DFT results

Ca$_{3}$PI$_{3}$ in #214 / r²SCAN / a-axis lattice constant 12.39 Å; vs experiment: a = 12.315 Å (diffraction)
MgZn$_{3}$O$_{4}$(010) in #38, 4.0 Å thick layer / GGA-PBE / mean nearest-neighbor separation 1.928 Å / slab thickness between the outermost nuclei 2.761 Å / smallest interatomic separation 1.882 Å
Sn$_{2}$GeSSe$_{5}$ in #1 / PBE+D3(BJ) / computed energy of the lowest unoccupied state relative to the highest occupied state 0.138 eV
NaTlO2 in R-3m, Cd substituting for Tl, 1 in 7 / GGA-PBEsol / a-axis lattice constant 3.357 Å / unit cell dimension c 16.49 Å / ⟨d⟩ from the doped site to its 6 NNs 2.298 Å / atomic volume change ΔΩ/Ω$_{0}$ -0.716 %
chalcopyrite CuAlS$_{2}$(110), 3.8 Å thick layer / PW91+U / EA 3.4 eV
Sn$_{2}$SiGe$_{3}$ in #156, neutral Sn$_{\mathrm{Si}}$ center (next to 4 Sn), 36-atom supercell, referenced to the pure elements / GGA-PBEsol (remark: doubtful) / E$_{f}$ 0.0 eV
CuGaAl in #216, neutral Cu$_{\mathrm{Ga}}$ center, calculated in a cell of 24 atoms / PBE+D3 / density of states within about 0.4 eV of the Fermi energy 0.291 states/eV per atom
In$_{4}$Al$_{2}$P$_{3}$Sb$_{3}$ in #156 / PBE+D3 / computed energy of the lowest unoccupied state relative to the highest occupied state 0.000 eV